Task: estimate the DFT-PBE result for C1 Si3 in No. 115.
Answer: mass per unit volume 2.688 g/cm³, average nearest-neighbour interatomic distance 2.067 Å, lattice parameter a 3.438 Å, lattice parameter c 5.031 Å and ⟨d⟩ from the C site to its 4 NNs 1.996 Å

Q: What does DFT-PBE give for SnC in P63mc?
A: The mass per unit volume is 6.602 g/cm³, the average nearest-neighbour interatomic distance is 2.201 Å, the lattice parameter a is 3.595 Å, the lattice parameter c is 17.63 Å and the ⟨d⟩ from the Sn site to its 4 NNs is 2.202 Å.

Task: estimate the DFT-PBE result for ordered Fe2Sb0.5P0.5 in No. 99.
Answer: mass per unit volume 7.711 g/cm³, average nearest-neighbour interatomic distance 2.346 Å, lattice parameter a 3.679 Å, lattice parameter c 11.97 Å and ⟨d⟩ from the Sb site to its 9 NNs 2.608 Å

Q: What does DFT-PBE give for Al5 As2 N1 P2 in No. 160?
A: The mass per unit volume is 3.038 g/cm³, the average nearest-neighbour interatomic distance is 2.269 Å, the lattice parameter a is 3.816 Å, the lattice parameter c is 46.89 Å and the mean first-shell distance at the Al site is 2.340 Å.

Q: What does DFT-PBEsol give for Sc4Te3 in R-3m?
A: The mass per unit volume is 5.336 g/cm³, the average nearest-neighbour interatomic distance is 2.877 Å, the lattice parameter a is 3.934 Å and the lattice parameter c is 39.19 Å.

Q: What does DFT-PBEsol give for Ba2RuTaO6 in P4/mmm?
A: The mass per unit volume is 8.232 g/cm³, the average nearest-neighbour interatomic distance is 2.148 Å, the lattice parameter a is 4.047 Å, the lattice parameter c is 8.037 Å and the ⟨d⟩ from the Ru site to its 6 NNs is 2.036 Å.

Task: estimate the DFT-PBEsol result for cubic perovskite CaSnO3 in Pm-3m.
Answer: mass per unit volume 5.273 g/cm³, average nearest-neighbour interatomic distance 2.178 Å, lattice parameter a 4.023 Å and ⟨d⟩ from the Ca site to its 12 NNs 2.845 Å
When it is measured, a = 3.8 Å (diffraction). When CaSnO3 (perovskite type, Pnma) is measured, the density is 5.572 g/cm³ (X-ray cell volume).

Q: What does DFT-PBE give for In1 N3 Sc2 in No. 164?
A: The mass per unit volume is 5.675 g/cm³ and the average nearest-neighbour interatomic distance is 2.273 Å.